LDA run on CuAsTe3 (Cmc2_1) finished: ΔEf = 0.05 eV atom⁻¹
HSE06 run on zinc(II) selenide (I4/m) finished: V/N = 27.6 Å³/atom; vs measured: ZnSe (F-43m): volume 22.76 Å³/atom (diffraction)
PBEsol run on Zr8V (I4/mmm), -1.5% biaxial strain in the (001) plane finished: V/N = 20.8 Å³/atom
PBEsol run on In2Ge2O7 (Fd-3m) finished: V/N = 10.6 Å³/atom; vs measured: In2Ge2O7 (C2/m): volume 12.54 Å³/atom (diffraction)
PBEsol run on NbGeW2Si2 (Amm2) finished: density of electronic states g(E) within roughly 0.2 eV on either side of the Fermi level = 0.583 states/eV per atom
PBEsol run on TlMgBiI6 (P312) finished: V/N = 41.7 Å³/atom
HISS run on Au4AgSn (Cmmm) (remark: doubtful: the k-mesh, or the interpolation on it, may be too coarse) finished: density of electronic states g(E) within roughly 0.2 eV on either side of the Fermi level = 0.220 states/eV per atom
HSE06 run on Cd5ZnSSe5 (P3m1) finished: ΔEf = -0.74 eV atom⁻¹